Simulation summary

[PBE] AlPN2 in P-4m2, No. 115: volume = 11.1 Å3/atom
[LDA] NaAs3 in R-3m: volume = 31.4 Å3/atom
[PBE] AlSb: volume = 30.4 Å3/atom [measured: volume 28.86 Å³/atom (diffraction)]
[r2SCAN] BaCu2O2 in I4/mmm, No. 139: volume = 13.6 Å3/atom [measured: BaCu2O2 (I41/amd): volume 16.48 Å³/atom (diffraction)]
[r2SCAN] SrMoS4 in I4_1/a, No. 88: volume = 26.3 Å3/atom
[PET-OMAD-S (machine-learned potential)] ordered Mg0.5Zn0.5Te in P-4m2, No. 115, -0.5% biaxial strain parallel to (001): volume = 30.5 Å3/atom
[GFN1-xTB (tight binding)] Nb: volume = 19.1 Å3/atom [measured: volume 18.56 Å³/atom (diffraction)]
[r²SCAN+rVV10] Cd2STe in P-4m2: volume = 29.6 Å3/atom
[r2SCAN] CaCN2 in R-3m, No. 166, at 6 GPa: volume = 13.5 Å3/atom [measured: CaCN2 (R-3m) at ambient pressure: volume 14.54 Å³/atom (diffraction)]
[Tersoff (force field)] hexagonal diamond Si in P6_3/mmc, No. 194: volume = 20.0 Å3/atom [measured: Si (Fd-3m): volume 20.02 Å³/atom (300 K, diffraction)]
[PBEsol] Sc2InN3 in I4/mmm, No. 139: volume = 11.7 Å3/atom
[PBEsol] ordered Na0.5Li2.5Sb in P3m1, No. 156: volume = 20.9 Å3/atom
[r²SCAN+D4] zinc-blende CdS in F-43m: volume = 25.2 Å3/atom [measured: volume 24.81 Å³/atom (diffraction)]
[rigid-ion Morse (force field)] ilmenite-type ZnSiO3 in R-3, No. 148: volume = 9.1 Å3/atom [measured: ZnSiO3 (C2/c): volume 11.05 Å³/atom (diffraction)]
[PBE] B19 MoIr: volume = 15.0 Å3/atom [measured: volume 14.64 Å³/atom (diffraction)]
[EAM (force field)] B2 MgAg in Pm-3m, No. 221: volume = 19.7 Å3/atom [measured: volume 18.16 Å³/atom (diffraction)]
[MACE-MPA-0 (machine-learned potential)] NbMo in P4/nmm, No. 129, superlattice period 4 + 4: volume = 16.9 Å3/atom
[PBE] rock-salt HfN: volume = 11.7 Å3/atom [measured: volume 11.53 Å³/atom (diffraction)]
[EAM (force field)] L12 Pt3Ag: volume = 15.1 Å3/atom [measured: volume 14.83 Å³/atom (diffraction)]
[PET-OMAD-S (machine-learned potential)] Sc2In in P6_3/mmc, No. 194: volume = 22.3 Å3/atom
[MS2] ordered Ge0.75Si0.25 in P-4m2, No. 115, +3% biaxial strain parallel to (001): volume = 22.9 Å3/atom
[PBEsol] Ga2NP in R3m: volume = 15.5 Å3/atom
[PBEsol] AlBPSb in P3m1, No. 156, at 9 GPa: volume = 17.8 Å3/atom
[PBE] Cd2HgS3 in P3m1, No. 156: volume = 26.3 Å3/atom